Calculated properties

r²SCAN+rVV10 gives RbI in P63/mmc, hexagonal a volume of 48.7 Å³/atom. Experiment gives RbI (Fm-3m) a volume of 49.21 Å³/atom (diffraction).
r2SCAN gives Ni4SnGe3 in Pm, monoclinic a bulk modulus of 135 GPa.
r2SCAN predicts that Nb2MnCo2Ga in R-3m has a ρ of 8.48 g cm⁻³, a cohesive energy (E_coh) of 4.92 eV atom⁻¹ and a total density of states (TDOS) at E_F of 0.84 per eV per atom.
r2SCAN predicts that NaHoO2 in R3m, rhombohedral (remark: 4f moments left out) has a net spin moment of 0.00 μB/atom.
r2SCAN gives Nb5MoN3 in Cm, monoclinic a bulk modulus of 277 GPa.
PBE gives InBr3 in C2/m, monoclinic a net spin moment of 0.00 μB/atom.
r2SCAN gives NaHgF4 in I-4m2, tetragonal a volume of 15.3 Å³/atom.
r2SCAN predicts that SrAgAs in P63/mmc, hexagonal has a calculated smallest direct band-gap energy E_g,dir of 0.10 eV.
r²SCAN+rVV10 predicts that perovskite YTiO3 in Pnma has a ρ of 5.38 g cm⁻³, a decomposition energy ΔE_d (compound minus competing phases) of 10 meV/atom and a cohesive energy (E_coh) of 7.16 eV atom⁻¹.
r²SCAN+U gives ZnVSiO4 in Imma, orthorhombic a formation enthalpy of -2.42 eV atom⁻¹.
PBE0 predicts that NiCoFe4O8 in C2/m, monoclinic has a DFT-PBE0 energy gap E_g of 3.02 eV.
r2SCAN gives Mn5P3 in Imm2, orthorhombic a formation enthalpy of -0.50 eV atom⁻¹.